Compound  Symmetry  System  Method  Volume [Å³ per atom]  experiment
TaWTe4  P-6m2  -  rev-vdW-DF2  26.2  -
Nd5Co19B6  P6/mmm  -  DFT (PBE)  12.5  volume 12.66 Å³/atom (diffraction)
CoPt2NiSi4  #6  -  DFT-LDA  13.0  -
Nb4CN3  #164  -  DFT (r2SCAN)  11.1  -
Pb3Sn2ZnS6  #99  at 0.5 gigapascals  PET-OMat-S (machine-learned potential)  25.0  -
MnZr2Al  Fm-3m  -  PET-OMat-S (machine-learned potential)  17.9  -
Nb2W2Mo  Cm  -1.5% biaxial strain in the (001) plane  DFT (r2SCAN)  16.4  -
Ge2C  Fd-3m  -  GFN1-xTB (tight binding)  15.2  -